Simulation summary

r2SCAN+rVV10 run on ZrSSe [P3m1], +3% biaxial strain in the (0001) plane finished: strain energy per atom = 19.27 meV atom⁻¹, avg. in-plane stress (+ = tension) = 4.087 GPa
PBEsol run on La₆MnZnN₂ [I4/mmm], biaxially strained by +2.4% in the (110) plane finished: lattice parameter along the a axis = 5.368 Å, c = 16.56 Å, ρ = 6.839 g/cm^3, average nearest-neighbour interatomic distance = 2.613 Å, minimum first-shell coordination distance d_min of Zn = 3.203 Å, maximum first-shell Zn–neighbour separation r_max = 3.203 Å
rVV10 run on orthorhombic silicon disulfide [Ibam], under uniaxial strain of -1.5% in the [100] direction finished: average volume per atom = 24 Å3/atom; vs experiment: unstrained SiS2 (Ibam): volume = 24.96 Å³/atom (diffraction)
rVV10 run on PtTiNb₂S₈ [P3m1], biaxially strained by +1.2% in the (0001) plane finished: D(E) averaged from about 0.4 eV below to about 0.4 eV above E_F = 0.443 states/eV per atom, strain energy per atom = 3.130 meV atom⁻¹, avg. in-plane stress (+ = tension) = 1.992 GPa